First-principles data

compound	space group	system	functional	remark	result	measured
tetragonal ordered Mg<sub>0.75</sub>Zn<sub>0.25</sub>O	P4/mmm	-	WC	doubtful: it includes the strain energy of another functional's geometry	energy difference ΔE with respect to the R-3m phase -2.64 meV/atom	-
tetragonal Ba<sub>3</sub>Zr<sub>2</sub>O<sub>7</sub>	I4/mmm	sheared by +3% between the [110] and [001] axes	DFT (PBEsol)	-	computed band gap 3.1 eV	-
trigonal VTa<sub>2</sub>NbN<sub>4</sub>	P3m1	at a pressure of 1.5 GPa	r2SCAN+rVV10	-	computed band gap 0.0 eV	-
K2NiF4-type Ba<sub>2</sub>SnO<sub>4</sub>	-	biaxial ε<sub>∥</sub> = -1.2%, (001) plane	CHGNet 0.3.0+D3(BJ) (machine-learned potential)	-	average volume per atom 16 Å^3/atom	unstrained Ba2SnO4 (I4/mmm): volume 16.17 Å³/atom (diffraction)
thortveitite-type Mn<sub>2</sub>V<sub>2</sub>O<sub>7</sub>	-	-1.2% [010] uniaxial strain	vdW-DF	-	maximum site-projected spin moment 4.383 μ_B; energy relative to the unstrained structure 0.437 meV/atom; uniaxial stress σ (positive in tension) -0.888 GPa	unstrained Mn2V2O7 (alpha, triclinic, P-1): ordered moment 5.19 μB (single crystal, for Mn, 4 K, single-crystal neutron diffraction refinement)
tetragonal ordered AlP<sub>0.5</sub>As<sub>0.5</sub>	P-4m2	-	DFT (PBE)	-	Debye temperature derived from elastic moduli 448.4 K	-
rhombohedral EuCO<sub>3</sub>	R3m	-	DFT (PBE)	-	average volume per atom 13 Å^3/atom	-
tetragonal perovskite BaTiO<sub>3</sub>	-	-	DFT (PBEsol)	-	lattice constant a 3.968 Å; c 4.070 Å; volumetric mass density 6.044 g/cm³; mean nearest-neighbour distance 2.089 Å	a = 3.98, c = 4.01 Å (tetragonal perovskite, 298 K), density 6.02 g/cm³ (tetragonal, calculated from crystal structure)